{"formula": "rock-salt HgO", "sg": "Fm-3m, cubic", "case": "under 8 GPa", "xc": "r2SCAN", "volume per atom [Å³ per atom]": 14, "experiment": "HgO (Imm2) at ambient pressure: volume = 16.13 Å³/atom (diffraction)"}
{"formula": "WP", "sg": "I41md", "xc": "HISS+SOC", "volume per atom [Å³ per atom]": 14, "experiment": "WP (Pnma): volume = 14.39 Å³/atom (diffraction)"}
{"formula": "ScTaAu8", "sg": "P4/m, tetragonal", "xc": "r2SCAN", "volume per atom [Å³ per atom]": 17}
{"formula": "ZnSc4As4S", "sg": "R3m, rhombohedral", "case": "-1% [11-20] uniaxial strain", "xc": "MACE-MPA-0+D3(BJ) (machine-learned potential)", "volume per atom [Å³ per atom]": 27}
{"formula": "TaMo2S4", "sg": "C2/m", "xc": "PBEsol", "volume per atom [Å³ per atom]": 16}
{"formula": "Cu2CdGeS3Te", "sg": "Cm", "xc": "PBEsol", "volume per atom [Å³ per atom]": 21}
{"formula": "ordered ReAl0.5Ga0.5Si", "sg": "P2_1/m, monoclinic", "xc": "PET-OMAD-S (machine-learned potential)", "volume per atom [Å³ per atom]": 13}
{"formula": "Zn2Sn2BiAsSb2", "sg": "P1", "case": "+1.2% uniaxial strain along [001]", "xc": "PBEsol", "volume per atom [Å³ per atom]": 30}
{"formula": "RuIr8", "sg": "I4/mmm, tetragonal", "case": "-1.5% [100] uniaxial strain", "xc": "PBEsol", "volume per atom [Å³ per atom]": 14}
{"formula": "In2Ga3Al2P7", "sg": "R3m, rhombohedral", "xc": "HSE06", "volume per atom [Å³ per atom]": 22}
{"formula": "Ba2CoLiN", "sg": "P4/mmm, tetragonal", "xc": "PET-OMat-S (machine-learned potential)", "volume per atom [Å³ per atom]": 25}
{"formula": "Mn2Ti2CSi2", "sg": "I4/mmm, tetragonal", "xc": "PBEsol", "volume per atom [Å³ per atom]": 12}
{"formula": "WMoRuCo5", "sg": "C2, monoclinic", "case": "-2.4% [010] uniaxial strain", "xc": "PET-OMat-S (machine-learned potential)", "volume per atom [Å³ per atom]": 12}
{"formula": "PtCu", "sg": "Pm-3m, cubic", "xc": "PBEsol", "volume per atom [Å³ per atom]": 13}
{"formula": "Zr2B3", "sg": "Cmcm, orthorhombic", "xc": "HSE06", "volume per atom [Å³ per atom]": 11}
{"formula": "SnCd3Se4", "sg": "I4/mmm, tetragonal", "xc": "PBEsol", "volume per atom [Å³ per atom]": 23}
{"formula": "TaCdCu", "sg": "P4/nmm, tetragonal", "xc": "PET-OMat-S (machine-learned potential)", "volume per atom [Å³ per atom]": 17}
{"formula": "Ti3VN4", "sg": "Cmmm, orthorhombic", "case": "biaxially strained by -2.25% in the (001) plane", "xc": "GFN1-xTB (tight binding)", "volume per atom [Å³ per atom]": 8}
{"formula": "ScAl2Ga6", "sg": "P6/mmm, hexagonal", "xc": "PBEsol", "volume per atom [Å³ per atom]": 17}
{"formula": "ordered ZrSiTe0.5Se0.25S0.25", "sg": "Imm2, orthorhombic", "xc": "MACE-MPA-0 (machine-learned potential)", "volume per atom [Å³ per atom]": 21}
{"formula": "Rb2SnSb2", "sg": "Ibam, orthorhombic", "xc": "LDA", "volume per atom [Å³ per atom]": 40}
{"formula": "Sr2CoVO6", "sg": "Fm-3m", "xc": "r2SCAN", "volume per atom [Å³ per atom]": 11}
{"formula": "HfPd", "sg": "Pmma, orthorhombic", "xc": "LDA", "remark": "doubtful: it relaxed to a cell whose proportions differ from the given one's by over 8%", "volume per atom [Å³ per atom]": 17}
{"formula": "Sr2Pb3O8", "sg": "C2/m, monoclinic", "xc": "r2SCAN", "volume per atom [Å³ per atom]": 17}
{"formula": "Sr3PbCu2O6", "sg": "P-1, triclinic", "case": "P-1 ordering, 39% unlike pairs", "xc": "HSE12s", "remark": "doubtful: the cell isn't fully relaxed", "volume per atom [Å³ per atom]": 15}
{"formula": "YHfGe", "sg": "P4/nmm", "xc": "GAM", "volume per atom [Å³ per atom]": 23}
{"formula": "Ti3InN", "sg": "Pm-3m, cubic", "case": "biaxially strained by +2% in the (001) plane", "xc": "r2SCAN", "volume per atom [Å³ per atom]": 15}
{"formula": "Ti4CuAl", "sg": "P4/mmm, tetragonal", "xc": "EAM (force field)", "volume per atom [Å³ per atom]": 17}
{"formula": "beta-Al2TiO5", "sg": "Cmcm", "xc": "MACE-MPA-0 (machine-learned potential)", "volume per atom [Å³ per atom]": 10}
{"formula": "Hf2VIn", "sg": "P4/mmm", "xc": "N12", "volume per atom [Å³ per atom]": 19}
{"formula": "Hf3AlAs", "sg": "Cmcm, orthorhombic", "xc": "HISS", "volume per atom [Å³ per atom]": 21}
{"formula": "AgTiSnS4", "sg": "Imma, orthorhombic", "case": "+1% [001] uniaxial strain", "xc": "PET-OMAD-S (machine-learned potential)", "volume per atom [Å³ per atom]": 21}